Simulation summary

monoclinic Y2SrSe4 (C2/m) by the learned potential PET-MAD, at its own relaxed structure and not DFT's → V_0 (MLIP-relaxed structure) 30.82 Å³/atom, E_f (MLIP energies, MLIP-relaxed geometries) -2.271 eV per atom, machine-learned force field energy above the hull of competing phases at MLFF-optimised geometries 19 meV/atom
monoclinic Ti2SiO6 (C2) by the learned potential PET-MAD, at its own relaxed structure and not DFT's → V_0 (MLIP-relaxed structure) 16.44 Å³/atom, E_f (MLIP energies, MLIP-relaxed geometries) -3.133 eV per atom, machine-learned force field energy above the hull of competing phases at MLFF-optimised geometries 100 meV/atom
triclinic RuSr3Sb3 (P-1) by the learned potential PET-MAD, at its own relaxed structure and not DFT's → V_0 (MLIP-relaxed structure) 35.88 Å³/atom, E_f (MLIP energies, MLIP-relaxed geometries) -0.877 eV per atom, machine-learned force field energy above the hull of competing phases at MLFF-optimised geometries 132 meV/atom
monoclinic Sc2O3 (C2/m) by the learned potential PET-MAD, at its own relaxed structure and not DFT's → V_0 (MLIP-relaxed structure) 12.03 Å³/atom, E_f (MLIP energies, MLIP-relaxed geometries) -3.800 eV per atom, machine-learned force field energy above the hull of competing phases at MLFF-optimised geometries 78 meV/atom [measured: Sc2O3 (C-type, Ia-3): formation enthalpy -1906 kJ/mol; Sc2O3 (Ia-3): volume 11.96 Å³/atom (diffraction)]
ZnTa2N4 (Fd-3m) by the learned potential PET-MAD, at its own relaxed structure and not DFT's → V_0 (MLIP-relaxed structure) 11.86 Å³/atom, E_f (MLIP energies, MLIP-relaxed geometries) -0.996 eV per atom, machine-learned force field energy above the hull of competing phases at MLFF-optimised geometries 30 meV/atom
hexagonal Ta2AgSe4 (P6_3/mmc) by the learned potential PET-MAD, at its own relaxed structure and not DFT's → V_0 (MLIP-relaxed structure) 22.95 Å³/atom, E_f (MLIP energies, MLIP-relaxed geometries) -0.762 eV per atom, machine-learned force field energy above the hull of competing phases at MLFF-optimised geometries 36 meV/atom